With PBE0@PBE, we obtain for a 2D slab of BiSbSe3 a calculated minimum vertical band gap of 2.055 eV.
With DFT (r2SCAN), we obtain for Sc4AlInN6 [C2/m] a calculated minimum vertical band gap of 1.454 eV.
With PBE+D4, we obtain for AlInO3 [R-3c] (+1% equibiaxial strain in (0001)) a calculated minimum vertical band gap of 1.829 eV.
Calculations on rutile stannic oxide (+2% equibiaxial strain in (001)) with GW (G₀W₀@PBE) yield a calculated minimum vertical band gap of 1.532 eV. Experiment gives unstrained SnO2 (tetragonal, P42/mnm) a band gap of 3.54 eV (300 K).
With HSE06@PBE, we obtain for ordered Cd0.5Zn0.5Se0.5Te0.5 [Pmm2] (-1% equibiaxial strain in (001)) a calculated minimum vertical band gap of 1.491 eV.
With PBE0, we obtain for 2H-WSe2 [P63/mmc] a calculated minimum vertical band gap of 2.855 eV. Experiment gives WSe2 (P63/mmc) a smallest direct gap of 1.73 eV (2H).
With DFT-LDA, we obtain for CuAsF4 [R-3m] a calculated minimum vertical band gap of 0.797 eV.
With r2SCANh, we obtain for BaSrTi2O6 [Fm-3m] (+2.4% biaxial strain in the (110) plane) a calculated minimum vertical band gap of 2.852 eV. Experiment gives BaSrTi2O6 (alloy, Pm-3m) a smallest direct gap of 3.96 eV (film, optical transmittance).
Calculations on α-sodium molybdate (uniaxial strain ε = -1% along [001]) with DFT (PBEsol) yield a calculated minimum vertical band gap of 4.466 eV. In the lab, unstrained Na2MoO4 (Fd-3m) shows an optical gap of 4.57 eV (absorption edge from [F(R)hv]^2 plot, UV-Vis diffuse reflectance).
Calculations on a 2D slab of Ti2MoS4Se2 with hybrid DFT (HSE06) yield a calculated minimum vertical band gap of 0.340 eV.
Calculations on lanthanum trifluoride (LaF3) [Pnma] (uniaxial strain ε = -0.5% along [100]) with HSE06+D3(BJ)-ATM yield a calculated minimum vertical band gap of 9.677 eV. When unstrained LaF3 (P-3c1) is measured, the band gap is 10.0 eV (approximate).
With HSE06@PBE, we obtain for double perovskite strontium magnesium tungstate [I4/m] a calculated minimum vertical band gap of 4.765 eV. When Sr2MgWO6 (I4/m) is measured, the optical gap is 3.6 eV (onset of absorption, approximate).
Calculations on ordered Ga0.4Al0.6Sb [R3m] with hybrid DFT (HSE06) yield a calculated minimum vertical band gap of 1.411 eV.
With hybrid DFT (HSE06), we obtain for Sc2ZnSnO6 [P-6m2] (at 4 gigapascals) a calculated minimum vertical band gap of 1.854 eV.
With HSEsol, we obtain for AgCu2Al3O6 [C2/m] (-1.5% equibiaxial strain in (001)) a calculated minimum vertical band gap of 3.753 eV.
With PBE0@PBE, we obtain for ordered Ge1.5Si1.5N4 [Imm2] (+1% equibiaxial strain in (001)) a calculated minimum vertical band gap of 4.088 eV.